Calculated properties

Calculations on monoclinic ordered Zn0.75Cd0.25S in #6 with HSE06 hybrid DFT yield a volume per atom of 21.2 Å^3/atom.
With MEAM (force field), we obtain for cubic Nb in #227 a volume per atom of 18.7 Å^3/atom. In experiments on Nb (Im-3m), the volume is 17.98 Å³/atom (diffraction).
With r2SCAN+SOC, we obtain for Ti2TaNbN4 in I4/mmm a volume per atom of 10.1 Å^3/atom.
With HSE06 hybrid DFT, we obtain for Ag2GeTe3 in Cmc21 a volume per atom of 31.6 Å^3/atom.
With r2SCAN meta-GGA, we obtain for cubic TiCo4Ni in #216 (remark: doubtful) a volume per atom of 11.8 Å^3/atom.
With rev-vdW-DF2, we obtain for NbS3-I a volume per atom of 19.1 Å^3/atom.
Calculations on monoclinic Au2Cl3F in #5 with HSE06+D3(BJ) yield a volume per atom of 22.4 Å^3/atom.
Calculations on triclinic CaMgP2TeSe5 in #1 with rev-vdW-DF2 yield a volume per atom of 26.4 Å^3/atom.
Calculations on cubic Ag4Ta3NbO12 in #229 with HSE06 hybrid DFT yield a volume per atom of 12.4 Å^3/atom.
Calculations on tetragonal YbSb2O4Br in #123 with SevenNet-0 (machine-learned potential) yield a volume per atom of 16.2 Å^3/atom.
Calculations on Nb2Mo2WAl in Cm with PET-OMat-S (machine-learned potential) yield a volume per atom of 16.7 Å^3/atom.
With r2SCAN meta-GGA, we obtain for tetragonal CaMgAgInSe4 in #82 a volume per atom of 29.2 Å^3/atom.
Calculations on tetragonal NbZnGa in #129 with r2SCAN+SOC yield a volume per atom of 15.5 Å^3/atom.
Calculations on trigonal PdAu3In3Sn3 in #156 with r2SCAN meta-GGA yield a volume per atom of 22.9 Å^3/atom.
With DFT (PBEsol), we obtain for SrSeO4 in I41/a a volume per atom of 13.8 Å^3/atom. Measurements on SrSeO4 (P21/c) find a volume of 14.52 Å³/atom (diffraction).
Calculations on tetragonal Ir12Co2Ru in #87 with r2SCAN meta-GGA yield a volume per atom of 13.9 Å^3/atom.
With DFT (PBEsol), we obtain for monoclinic Ti4C2SnPb in #10 a volume per atom of 15.0 Å^3/atom.
With r2SCAN meta-GGA, we obtain for orthorhombic NbMoCo5Al in #38 a volume per atom of 11.9 Å^3/atom.
Calculations on orthorhombic Ag2SiSSe2 in #36 with HSE06 hybrid DFT yield a volume per atom of 23.7 Å^3/atom.
Calculations on monoclinic In2Ga2P3As in #8 with DFT (PBEsol) yield a volume per atom of 23.3 Å^3/atom.
Calculations on monoclinic Rb2P2MnS6 in #14 with r2SCAN meta-GGA yield a volume per atom of 26.3 Å^3/atom. As measured, Rb2P2MnS6 (P21/c) has a volume of 25.81 Å³/atom (293 K, diffraction).
Calculations on tetragonal Pd4CoNi3Ge4 in #121 with SevenNet-l3i5 (machine-learned potential) yield a volume per atom of 13.9 Å^3/atom.
With EAM (force field), we obtain for orthorhombic WAg in #67 a volume per atom of 17.0 Å^3/atom.
Calculations on orthorhombic Hf3NbCN2 in #44 with MACE-MPA-0 (machine-learned potential) yield a volume per atom of 13.2 Å^3/atom.
Calculations on orthorhombic ordered V2Al0.75Ga0.25 in #71 with r2SCAN meta-GGA yield a volume per atom of 14.0 Å^3/atom.
With DFT (PBEsol), we obtain for AuAgSn2 in P21/m a volume per atom of 21.4 Å^3/atom.
Calculations on monoclinic LaBi3In4O12 in #6 with HSE06 hybrid DFT yield a volume per atom of 13.8 Å^3/atom.
Calculations on tetragonal OsIn3 in #136 with PET-OMat-S (machine-learned potential) yield a volume per atom of 23.3 Å^3/atom.
With PET-OMat-S (machine-learned potential), we obtain for CdZn4S2Te3 in Cm a volume per atom of 26.7 Å^3/atom.
Calculations on monoclinic LiAgCu16 in #12 with r2SCAN meta-GGA yield a volume per atom of 11.8 Å^3/atom.
With DFT (PBEsol), we obtain for hexagonal YAsO4 in #180 a volume per atom of 22.9 Å^3/atom. When YAsO4 (I41/amd) is measured, the volume is 12.40 Å³/atom (diffraction).
With PET-OMat-S (machine-learned potential), we obtain for rhombohedral CaCu2Al in #166 a volume per atom of 19.5 Å^3/atom.